According to DFT (LDA), a two-dimensional (2D) nanosheet of epsilon-MoO₃ (1 layer thick) has a calculated direct gap Eg,dir of 2.281 eV. Experiment gives MoO3 (orthorhombic alpha-MoO3, Pnma) a smallest direct gap of 3.2 eV (nanostructure, diffuse reflectance spectroscopy).
According to SCAN, NiCo₃Si₈ (Pm3̄m) has a density of states within about 0.4 eV of the Fermi energy of 0.266 states/eV per atom.
According to optB88-vdW, a (0001)-oriented slab of Ni₂Co (~12 Å thick ({111} of the parent cubic lattice)) has a magnetization M of 0.99 μB/atom.
According to DFT (LDA), ZnCdSb₃I (010) (Cc) (10.0 Å slab) has a calculated direct gap Eg,dir of 0.313 eV.
According to DFT-PBEsol, a neutral As vacancy (site 6 of 6) in Ga7AlAs8 (Pm) (32-atom cell, from the pure elements) has a formation enthalpy of 3.16 eV.
According to DFT-HSE06, RuCaBaO₄ (I4mm) has a highest spin magnetic moment among all atomic sites of 1.133 Bohr magnetons.
At the DFT-PBEsol level, a neutral Ca-on-Li antisite (next to 3 Li and 3 Si) in Li4CaMgSi2 (R3m) (32-atom cell) shows a density of states within about 0.4 eV of the Fermi energy of 0.197 states/eV per atom.
According to DFT-PBE, ZrC (P6₃/mmc) (remark: doubtful) has a density of states within about 0.4 eV of the Fermi energy of 0.180 states/eV per atom.